Computed values

EAM (force field) run on Fe₆PtAu in P4/mmm, -0.75% uniaxial strain along [110] finished: mean atomic volume = 12 A^3/atom
r2SCAN meta-GGA run on Co₄NiSi₁₀ in Immm, +0.8% biaxial strain in the (001) plane finished: mean atomic volume = 13 A^3/atom
DFT (PBEsol) run on Sc₄Ir₇Co in C2/m, +2.4% uniaxial strain along [001] finished: mean atomic volume = 16 A^3/atom
PBE+D3 run on AgBi in P4/mmm finished: mean atomic volume = 24 A^3/atom
DFT (PBE) run on BaSrNBr in R3m finished: mean atomic volume = 28 A^3/atom
PET-OMat-S (machine-learned potential) run on ordered Hf₀.₅Zr₀.₅ in Pm-3m finished: mean atomic volume = 22 A^3/atom
DFT (PBE) run on B19 TiPd in Pmma finished: mean atomic volume = 16 A^3/atom [measured: TiPd (Pm-3m): volume 16.08 Å³/atom (diffraction)]
PET-OMAD-S (machine-learned potential) run on wurtzite CdS finished: mean atomic volume = 25 A^3/atom [measured: volume 25.12 Å³/atom (diffraction)]
WC run on ordered Zr₀.₅Ti₀.₅N in P4/mmm, -2.4% biaxial strain in the (001) plane finished: mean atomic volume = 10 A^3/atom
MACE-MPA-0 (machine-learned potential) run on SnNbGe2 in Pmm2 (remark: doubtful: it relaxed to a cell whose proportions differ from the given one's by over 8%) finished: mean atomic volume = 24 A^3/atom
DFT (PBEsol) run on Cu2InAlSe4 in I-4 finished: mean atomic volume = 23 A^3/atom
DFT (PBE) run on SrMg₂Sb₂ in P-3m1 finished: mean atomic volume = 31 A^3/atom [measured: volume 29.96 Å³/atom (diffraction)]
DFT (PBE) run on CsCl-type LiMg, at 3 GPa finished: mean atomic volume = 18 A^3/atom
EAM (force field) run on B2 CoFe, at 3 GPa finished: mean atomic volume = 11 A^3/atom [measured: CoFe (Pm-3m) at ambient pressure: volume 11.66 Å³/atom (diffraction)]
CHGNet 0.3.0 (machine-learned potential) run on δ-WN in P-6m2, -1.5% biaxial strain in the (11-20) plane finished: mean atomic volume = 10 A^3/atom [measured: unstrained WN (P-6m2): volume 10.23 Å³/atom (diffraction)]
PBE+D3(BJ) run on InGaSeTe in P-6m2, +1% biaxial strain in the (0001) plane finished: mean atomic volume = 30 A^3/atom
rev-vdW-DF2 run on CaTl₂C₂ in P-3m1 finished: mean atomic volume = 18 A^3/atom
DFT (PBEsol) run on PbSiF6 in R-3, -1% biaxial strain in the (10-10) plane finished: mean atomic volume = 13 A^3/atom
SevenNet-l3i5 (machine-learned potential) run on ordered Hf₀.₂Zr₀.₈N in C2/m finished: mean atomic volume = 12 A^3/atom
DFT (PBE) run on HfZrMo2O8 in C222 finished: mean atomic volume = 14 A^3/atom
PET-OMAD-S (machine-learned potential) run on h-TiAl₂, -3.6% biaxial strain in the (001) plane finished: mean atomic volume = 15 A^3/atom [measured: unstrained TiAl2 (Cmmm): volume 16.09 Å³/atom (diffraction)]
r2SCAN+SOC run on cubic perovskite PbTiO₃ finished: mean atomic volume = 12 A^3/atom [measured: PbTiO3 (P4mm): volume 12.62 Å³/atom (298 K, diffraction)]
PET-OMAD-S (machine-learned potential) run on layered LiCoO₂ in R-3m, +1% uniaxial strain along [0001] finished: mean atomic volume = 8 A^3/atom [measured: unstrained LiCoO2 (R-3m): volume 8.06 Å³/atom (diffraction)]
DFT (PBE) run on fcc Cu finished: mean atomic volume = 12 A^3/atom [measured: volume 11.58 Å³/atom (diffraction)]